First-principles data

compound  symmetry  case  method  remark  result  expt.
scheelite-type KTcO4  I41/a  at 12 GPa  DFT-PBE  -  lattice constant a 5.296 Å; lattice constant c 11.77 Å; density 4.046 g/cm³; mean distance to the nearest neighbour 1.854 Å; shortest distance from K to its first shell of neighbours 2.549 Å; longest distance from K to its first shell of neighbours 2.586 Å  KTcO4 (I41/a) at ambient pressure: a = 5.647, c = 12.91 Å
Co$_{6}$HfZr$_{2}$Si$_{6}$  C2/m  uniaxial strain ε = -0.75% along [100]  DFT-PBE  -  calculated band gap 0.0 eV  -
MgCd$_{2}$CoO$_{4}$  P3m1  -  PBEsol+U  not the ground state  calculated band gap 0.0 eV  -
PTaO$_{4}$  Cmmm  uniaxial strain ε = +3% along [010]  DFT-HSE06  -  calculated band gap 0.0 eV  -
Hf$_{2}$Ni  I4/mcm  -  DFT (LDA)  -  calculated band gap 0.0 eV  band gap = 0 eV (C16, a metal, no gap)
GeC$_{5}$  P3m1  +2.4% equibiaxial strain in (0001), other strain components zero  PET-OMat-S (machine-learned potential)  -  energy relative to the unstrained cell 16.76 meV/atom; mean in-plane stress, positive in tension 13.56 GPa  -
Si$_{3}$GeSn$_{2}$  Imm2  (001) plane strained biaxially by +1%  DFT-r2SCAN  -  volume 25 Å³ per atom  -
cubic fluorite SnO$_{2}$  -  -  rigid-ion Morse (force field)  -  energy relative to the C2/c structure -88.15 meV/atom  -
SnPbZrTiO6  Imm2  -  DFT-PBEsol  -  lattice constant a 5.607 Å; lattice constant b 5.662 Å; lattice constant c 8.415 Å; density 6.974 g/cm³; mean distance to the nearest neighbour 2.026 Å  -
Ba$_{2}$SnZrO$_{6}$  P4/mmm  -  SevenNet-0 (machine-learned potential)  -  formation energy -2.8 eV per atom  -
K$_{2}$Co$_{2}$P$_{2}$O$_{9}$  P-1  -  DFT-r2SCAN  -  magnetic moment 0.0 μB per atom  -
YTaO$_{4}$  P-4m2  -  DFT-PBE  -  volume 12 Å³ per atom  YTaO4 (P2/c): volume = 12.21 Å³/atom (diffraction)
Zn$_{2}$SnSiO$_{6}$  R3  (0001) plane strained biaxially by -2.4%  mBJ  -  calculated smallest direct gap 4.715 eV  -
Sr$_{2}$HfZrO$_{6}$  P4/mmm  -  DFT-r2SCAN  -  formation energy -3.6 eV per atom  -
GeZrCSn  P3m1  -  rev-vdW-DF2  -  volume 20 Å³ per atom  -
InAl$_{2}$BP$_{4}$  R3m  -  r2SCAN+D3(BJ)-ATM  -  formation energy -0.3 eV per atom  -